Computed values

According to PBE+D3(BJ), Al2SeS (Cm, No. 8) has a directionally averaged hole effective mass (harmonic mean) of 0.509 m_0.
At the MACE-MPA-0 (machine-learned potential) level, Ni3RuGe2Si2 (Pm, No. 6) shows a frequency of the lowest Γ-point optical mode (negative values denote imaginary frequencies) of 109.7 cm⁻¹.
According to GGA-PBE, RbLiSe (F-43m) has a calculated band gap of 2.05 eV.
At the r²SCAN level, SnSiC2 (P6_3mc, No. 186) shows an average volume per atom of 13.2 Å³ per atom.
At the LDA level, Ga2TeSe (R3m, No. 160) (-2% biaxial strain in the (0001) plane) shows an average volume per atom of 25.5 Å³ per atom.
At the rev-vdW-DF2 level, B2NP (P-6m2, No. 187) shows an average volume per atom of 12.3 Å³ per atom.
At the GW (G0W0 from PBE) level, yttrium bismuth gallium oxide (YBiGa2O6) (R3, No. 146) shows a calculated min. direct gap of 4.282 eV.
At the GGA-PBE level, a freestanding sheet of hafnium zirconium tin sulfide (HfZrSn4S12) shows a conduction band minimum below the vacuum level of 5.66 eV.
In the lab, LaYO3 (Pnma) shows a static permittivity of 29 (film, La2O3 and Y2O3 combined 1:1). At the GGA-PBEsol level, LaYO3 (P3m1) shows a static relative permittivity of 21.9.
At the GGA-PBE level, the Cu-In compound CuIn4 (Ccce, No. 68) (remark: without LO-TO splitting) shows a highest optical phonon frequency at Γ of 161 cm⁻¹.
According to GGA-PBEsol, TiNaNBr (R3m, No. 160) (-1.5% biaxial strain in the (0001) plane) has a magnetization M of 0.21 μB per atom.
At the GFN1-xTB (tight binding) level, SnSi5C6 (R3, No. 146) (-1.6% biaxial strain in the (0001) plane) shows an electron effective mass of 0.61 m_0.
At the SevenNet-0 (machine-learned potential) level, CoRhAl (Pmmm) (remark: without LO-TO splitting) shows a highest optical phonon frequency at Γ of 396 cm⁻¹.
At the PBE+U level, rubidium silver nickel fluoride (Rb2AgNiF6) (Fm-3m, No. 225) shows a unit cell dimension a of 8.563 Å.
According to r²SCAN, isoferroplatinum (FePt3) (remark: not the ground state) has a calculated band gap of 0.00 eV.
According to GFN1-xTB (tight binding), Ag2ClBr (P4/nmm, No. 129) has a frequency of the lowest Γ-point optical mode (negative values denote imaginary frequencies) of 11.39 cm⁻¹.
At the GGA-PBEsol level, α-GeS (+3% biaxial strain in the (100) plane) shows an electron effective mass of 0.30 m_0.
At the MACE-MPA-0 (machine-learned potential) level, niobium tantalum carbide (NbTaC2) (P4/mmm, No. 123) shows a second-order elastic constant C44 of 165.3 GPa, a VRH Poisson's ratio of 0.268, a vL (polycrystal) of 7.577 km s⁻¹, a transverse elastic wave velocity in the polycrystal of 4.268 km s⁻¹ and an elastic Debye temperature θD of 629.7 K.
Experimentally, BN (hexagonal (layered), P63/mmc) has a smallest direct gap of 6.42 eV (film, 300 K, photocurrent excitation spectroscopy). According to GGA-PBE, hexagonal BN has a calculated min. direct gap of 3.547 eV.
At the GGA-PBE level, Sr2MnO3 (Immm) shows a calculated band gap of 0.00 eV.
At the LDA+SOC level, titanium molybdenum selenide (TiMoSe4) (P-6m2, No. 187) (at 6 GPa) shows a Fermi-level density of states of 0.294 states/eV per atom.
At the GGA-PBE level, the Cu-Co compound Cu5Co3 (P-6m2, No. 187) (on the lattice of Cu5Al3) shows a N(E) within ~0.2 eV of EF of 1.163 states/eV per atom, a spin polarization near the Fermi level of -71.52 % and a maximum local spin moment of 1.745 μB.
Experimentally, unstrained RuAl (Pm-3m) has a volume of 13.39 Å³/atom (diffraction). According to CHGNet 0.3.0 (machine-learned potential), B2 RuAl (Pm-3m) (+2% biaxial strain in the (111) plane) has an average volume per atom of 13.7 Å³ per atom.
According to SCAN, barium niobium oxide (Ba2Nb2O7) (Cmc2_1, No. 36) (on the lattice of Sr2Nb2O7) has an electron effective mass of 0.82 m_0.
At the GGA-PBEsol level, the Hf-Zr compound HfZr3 (P6_3/mmc, No. 194) (-1.6% biaxial strain in the (0001) plane) shows an average volume per atom of 21.8 Å³ per atom.
According to mBJ, cesium sodium fluoride (CsNaF2) (P4/mmm, No. 123) (remark: doubtful) has an electron effective mass of 0.74 m_0.
According to GGA-PBEsol, Al2PAs (P3m1, No. 156) (-2% uniaxial strain along [0001]) (remark: without LO-TO splitting) has a highest optical phonon frequency at Γ of 424 cm⁻¹.
According to GGA-PBE, the Pb-Ga compound PbGa (I-4m2, No. 119) (remark: doubtful) has a N(E) within ~0.2 eV of EF of 0.602 states/eV per atom.
According to GFN1-xTB (tight binding), Ge4PbC3 (P3m1, No. 156) has a second-order elastic constant C33 of 251.7 GPa and a second-order elastic constant C44 of 32.95 GPa.
At the rev-vdW-DF2 level, magnesium lead oxide (MgPbO2) (P4mm, No. 99) shows a calculated band gap of 1.90 eV.
At the SevenNet-0 (machine-learned potential) level, beta-quartz SiO2 (+2.4% biaxial strain in the (10-10) plane, other dimensions held) shows an energy difference ΔE with respect to the unstrained lattice of 15.09 meV/atom and a ⟨σ∥⟩ (tension positive) of 6.939 GPa.
At the PET-OMat-S (machine-learned potential) level, hafnium titanium nitride (HfTiN2) (Pmmn, No. 59) shows an average volume per atom of 10.8 Å³ per atom.